Computed values

At the GFN1-xTB (tight binding) level, Mo4S6SeTe [P3m1] (remark: doubtful: it relaxed to a cell whose proportions differ from the given one's by over 8%) shows an atomic volume of 18 Å3/atom.
At the rev-vdW-DF2 level, AlTiGeN [P-6m2] (under biaxial strain of -3% in the (0001) plane) shows an atomic volume of 16 Å3/atom.
According to GGA-PBEsol, fluorite-type Al₂Cu has an atomic volume of 16 Å3/atom. Experimentally, Al2Cu (I4/mcm) has a volume of 14.96 Å³/atom (diffraction).
At the Stillinger-Weber (force field) level, CdHgZnTe₃ [Imm2] (under biaxial strain of +3% in the (001) plane) shows an atomic volume of 33 Å3/atom.
At the rev-vdW-DF2 level, TiSn₃S₇Se [P3m1] shows an atomic volume of 23 Å3/atom.
According to SevenNet-l3i5 (machine-learned potential), LaYSc₂O₆ [P4/mmm] has an atomic volume of 13 Å3/atom.
At the GGA-PBE level, InAuCu [Imma] shows an atomic volume of 18 Å3/atom.
At the revPBE level, ScInGa₂O₆ [R3] shows an atomic volume of 12 Å3/atom.
According to LDA, AgSbF2Br2 [P4mm] (+1% biaxial strain in the (001) plane) (remark: doubtful: it relaxed to a cell whose proportions differ from the given one's by over 8%) has an atomic volume of 18 Å3/atom.
According to RPBE, BaCaAg₂Si₂ [Pmm2] (remark: doubtful: it relaxed to a cell whose proportions differ from the given one's by over 8%) has an atomic volume of 26 Å3/atom.
According to GGA-PBEsol, In₂GaAlSb₄ [P3m1] (under biaxial strain of -2.4% in the (0001) plane) has an atomic volume of 31 Å3/atom.
At the rev-vdW-DF2 level, BeBr2 [Ibam] shows an atomic volume of 26 Å3/atom. In the lab, BeBr2 (Ibam) shows a volume of 26.77 Å³/atom (diffraction).
At the GGA-PBE level, CaZrPd₄P₄ [C2/m] (under biaxial strain of +1% in the (100) plane) shows an atomic volume of 16 Å3/atom.
At the LDA level, W₃O₅Se₄ [Amm2] (under an applied pressure of 0.5 GPa) shows an atomic volume of 21 Å3/atom.
At the PET-MAD-S 1.6 (machine-learned potential) level, PbSi6C7 [R3m] (-1.5% biaxial strain in the (0001) plane) shows an atomic volume of 11 Å3/atom.
At the SevenNet-0 (machine-learned potential) level, HfZrNbN₃ [Imm2] (under biaxial strain of +1.5% in the (100) plane) shows an atomic volume of 12 Å3/atom.
According to r²SCAN, KPdF₃ [Pm-3m] has an atomic volume of 15 Å3/atom.
At the GFN1-xTB (tight binding) level, GeSi₅N₈ [Pm] (-1.6% axial strain in the [100] direction) shows an atomic volume of 11 Å3/atom.
At the GGA-PBE level, MgCu₃S₄ [P4mm] shows an atomic volume of 19 Å3/atom.
According to PET-MAD-S 1.6 (machine-learned potential), Cd₂SSe [Cm] has an atomic volume of 27 Å3/atom.
At the GGA-PBE level, SrMgF4 [P4/mmm] shows an atomic volume of 13 Å3/atom. Experiment gives SrMgF4 (P21) a volume of 13.31 Å³/atom (298 K, diffraction).
At the LDA level, Sn₂InTaO₆ [P4/mmm] shows an atomic volume of 13 Å3/atom.
At the GGA-PBE level, BaCaTi₂O₆ [Pmm2] (+4.5% axial strain in the [010] direction) shows an atomic volume of 13 Å3/atom.
According to PET-OMat-S (machine-learned potential), BaSrTi₂O₆ [P4/mmm] (+0.75% axial strain in the [001] direction) has an atomic volume of 13 Å3/atom.